{"formula": "Ba₂TiSnO₆", "sg": "P4mm", "case": "+0.5% biaxial strain in the (001) plane", "xc": "HSEsol", "calculated band gap [eV]": 3.60}
{"formula": "Ge₂SSe", "sg": "Pmn2₁", "case": "+0.8% biaxial strain in the (010) plane", "xc": "rev-vdW-DF2", "distance from Se to its farthest first-shell neighbor [Å]": 2.597, "out-of-plane strain ε⊥ for the (010) orientation [%]": -0.341}
{"formula": "Ti3Nb3C4Si2", "sg": "P3m1", "xc": "DFT-PBEsol", "E_form [eV/atom]": -0.79}
{"formula": "Pb2AsTaO6", "sg": "Fm-3m", "xc": "DFT-PBE", "volumetric mass density [g/cm^3]": 9.029, "mean nearest-neighbour distance [Å]": 2.194, "a-axis length [Å]": 8.261, "average nearest-neighbor distance at the 6-coordinate As site [Å]": 2.136}
{"formula": "CaZn₃O₄", "sg": "I4̄2m", "case": "+1% uniaxial strain along [100], other dimensions held", "xc": "DFT (LDA)", "orientationally averaged effective hole mass (harmonic average) [m₀]": 1.058, "strain energy per atom [meV atom⁻¹]": 0.680, "uniaxial normal stress (compression negative) [GPa]": 1.717}
{"formula": "w-boron nitride", "xc": "MACE-MPA-0 (machine-learned potential)", "remark": "doubtful: it includes the strain energy of another functional's geometry", "E_form [eV/atom]": -1.25, "experimental value": "formation enthalpy -262 kJ/mol (w-BN (wurtzitic), 298 K, derived from measured w-BN to h-BN transformation enthalpy, differential scanning calorimetry)"}
{"formula": "HfIr2NiSi4", "sg": "Pm", "xc": "DFT (r2SCAN)", "volumetric mass density [g/cm^3]": 10.15, "mean nearest-neighbour distance [Å]": 2.383, "a-axis length [Å]": 5.502, "b [Å]": 3.660, "lattice parameter c [Å]": 5.961, "angle β between the conventional lattice vectors a and c [degrees]": 90.71}
{"formula": "Y₂Sc₂GaN₅", "sg": "R3m", "case": "-1% biaxial strain in the (0001) plane", "xc": "SevenNet-l3i5 (machine-learned potential)", "volume [A^3/atom]": 12.3}
{"formula": "CdNi₃O₄", "sg": "Pm3̄m", "case": "+1% uniaxial strain along [111]", "xc": "DFT (LDA)", "calculated band gap [eV]": 0.00}
{"formula": "Sb₃AsSe₃", "sg": "R3m", "xc": "PBE+D3", "orientationally averaged effective hole mass (harmonic average) [m₀]": 0.727}
{"formula": "Cs3Rb2Br2I3", "sg": "I4/mmm", "xc": "DFT-PBE", "volume [A^3/atom]": 50.3}
{"formula": "Al₂PAs", "sg": "Cm", "xc": "DFT (r2SCAN)", "calculated band gap [eV]": 1.78}
{"formula": "HfNb₂TiC₄", "sg": "R3m", "xc": "PET-OMat-S (machine-learned potential)", "remark": "without LO-TO splitting", "highest-frequency Γ mode without LO–TO splitting [1/cm]": 674}
{"formula": "Fe₃CoPtNi", "sg": "P4mm", "xc": "revPBE", "calculated band gap [eV]": 0.00}
{"formula": "YSiGeNbS₈", "sg": "I4̄m2", "case": "-3% biaxial strain in the (001) plane", "xc": "DFT (LDA)", "a-axis length [Å]": 8.006, "lattice parameter c [Å]": 7.528, "volumetric mass density [g/cm^3]": 3.710, "mean nearest-neighbour distance [Å]": 2.218, "minimum first-shell distance around Nb [Å]": 2.474, "distance from Nb to its farthest first-shell neighbor [Å]": 2.609}
{"formula": "Fe₃CoB₄", "sg": "C222₁", "xc": "r2SCAN+rVV10", "remark": "doubtful: it includes the strain energy of another functional's geometry", "ΔE vs. Imm2 order [meV atom⁻¹]": 13.34}
{"formula": "La₂RuFeSi₂", "sg": "P4̄m2", "xc": "DFT-PBEsol", "volume [A^3/atom]": 20.0}
{"formula": "Sr₂TiSnO₆", "sg": "I4/m", "case": "-0.75% uniaxial strain along [001]", "xc": "PET-MAD-S 1.6 (machine-learned potential)", "strain energy per atom [meV atom⁻¹]": 0.603, "uniaxial normal stress (compression negative) [GPa]": -2.029}
{"formula": "Ir₄SiGe", "sg": "P6̄m2", "xc": "DFT-PBE", "calculated band gap [eV]": 0.00}
{"formula": "CuPt-ordered In2PAs", "sg": "R3m", "case": "-0.5% uniaxial strain along [0001]", "xc": "GFN1-xTB (tight binding)", "remark": "without LO-TO splitting", "highest-frequency Γ mode without LO–TO splitting [1/cm]": 327}
{"formula": "GdPd", "sg": "Cmcm", "case": "-1% uniaxial strain along [010]", "xc": "PET-OMat-S (machine-learned potential)", "volume [A^3/atom]": 23.4, "experimental value": "unstrained GdPd (Cmcm): volume 22.41 Å³/atom (diffraction)"}
{"formula": "CdCl2", "sg": "P-3m1", "xc": "rev-vdW-DF2", "E_form [eV/atom]": -1.23, "experimental value": "CdCl2 (R-3m): formation enthalpy -391.5 kJ/mol (298 K)"}
{"formula": "SnGeTi₂O₈", "sg": "Pmmm", "case": "+1.6% uniaxial strain along [001]", "xc": "rigid-ion Morse (force field)", "strain energy per atom [meV atom⁻¹]": 3.389, "uniaxial normal stress (compression negative) [GPa]": 6.309}
{"formula": "B1 zirconium monocarbide", "xc": "DFT-PBE", "density of states within about 0.2 eV of the Fermi energy [states/eV per atom]": 0.153, "mean magnitude of the group velocity on the Fermi surface [10⁵ m/s]": 5.573, "arithmetic mean of the Voigt and Reuss shear moduli [GPa]": 161.8, "isotropic Young's modulus in the Voigt–Reuss–Hill (VRH) scheme [GPa]": 390.8, "C11 [GPa]": 461.1, "C12 [GPa]": 103.9, "experimental value": "shear modulus 172 GPa (single crystal, 298 K, carbon-deficient, C/Zr 0.94-0.89), Young's modulus 400 GPa (B1), C11 472 GPa (rock salt, single crystal), C12 98.7 GPa (single crystal, 298 K, carbon-deficient, ZrC0.89 to ZrC0.94)"}
{"formula": "In₃AlB₂N₆", "sg": "Cm", "case": "at 10 GPa", "xc": "PBE0@PBE", "calculated band gap [eV]": 2.51}
{"formula": "HfZrNb₂O₈", "sg": "Pmm2", "case": "-0.5% biaxial strain in the (001) plane", "xc": "PW91", "remark": "doubtful: the average over energy may be far from the value at the Fermi level itself, and can even change the other way", "density of states within about 0.4 eV of the Fermi energy [states/eV per atom]": 0.491}
{"formula": "HfZrSeS3O2", "case": "sheet", "xc": "DFT-PBE", "electron effective mass m* [m₀]": 0.80}
{"formula": "BaAl₂ZrO₆", "sg": "R32", "xc": "rigid-ion Morse (force field)", "lowest optical phonon frequency at Γ (imaginary shown as negative) [1/cm]": -228.5}
{"formula": "Ba2ScTaO6", "sg": "P4/mmm", "case": "on the lattice of Ba2AlTaO6", "xc": "hybrid DFT (HSE06)", "calculated smallest valence-to-conduction band gap at the same k-point [eV]": 2.329, "experimental value": "unstrained Ba2ScTaO6 (Fm-3m): band gap 4.66 eV (powder, diffuse reflectance)"}
{"formula": "YNiC₂", "sg": "Amm2", "xc": "LAK", "density of states within about 0.2 eV of the Fermi energy [states/eV per atom]": 0.277, "mean magnitude of the group velocity on the Fermi surface [10⁵ m/s]": 3.982}
{"formula": "Ga₂AlNP₂", "sg": "Imm2", "xc": "PET-OMat-S (machine-learned potential)", "volume [A^3/atom]": 17.1}
{"formula": "MoNi", "sg": "R3̄m", "xc": "DFT-PBEsol", "lowest optical phonon frequency at Γ (imaginary shown as negative) [1/cm]": 109.7}